Simulation summary

At the DFT (r2SCAN) level, MoCaBa₂O₆ (space group I4/m) shows a length of lattice vector a of 5.917 Å and a unit-cell edge length c of 8.429 Å. When MoCaBa2O6 (I4/m) is measured, a = 5.901, c = 8.393 Å (tetragonal tilted double perovskite (a0a0c-), 10 K, TOF neutron powder diffraction).

At the PBE+D3 level, a neutral Te vacancy (next to 4 La and 1 Lu) in a sheet of LuLaTe6 (32-atom cell) (remark: doubtful) shows a work function of 4.8 eV.

At the DFT (r2SCAN) level, γ''-FeN(110) surface (film thickness 7.5 Å) shows a work function of 5.1 eV.

At the DFT (PBE) level, GeSiO₄ (space group Cmmm) shows a volume per atom of 9 Å^3/atom.